First-principles data

formula, space group, functional, remark, V/N [Å^3/atom], expt.
Sn5Si, Cmc21, HSE06, -, 34.9, -
rhombohedral Hf3ZrCN2, R3m, PBEsol, -, 13.4, -
monoclinic Bi4SeS2Te3, Pm, rev-vdW-DF2, -, 30.7, -
AgCrP2S6, P2/c, rVV10, not the ground state, 20.8, "volume 20.25 Å³/atom (293 K, diffraction)"
orthorhombic LiBa2Sr2Bi3O12, Fmmm, HSE06, -, 14.8, -
trigonal Ca2MgAg3, P-3m1, PET-OMAD-S (machine-learned potential), -, 22.0, -
tetragonal ScGe, I41/amd, r2SCAN, -, 19.1, -
orthorhombic Ta2MoPt5, Cmmm, PBEsol, -, 15.4, -
MoAlCu4, C2, PBEsol, -, 12.7, -
cubic Ti2CrIr, Fm-3m, PBEsol, -, 13.9, -
1T-TaS2, P-3m1, SCAN+rVV10, -, 19.3, TaS2 (Fmm2): volume 35.06 Å³/atom (diffraction)
tetragonal Pb4SnSe2Te3, I4mm, PBEsol, -, 31.0, -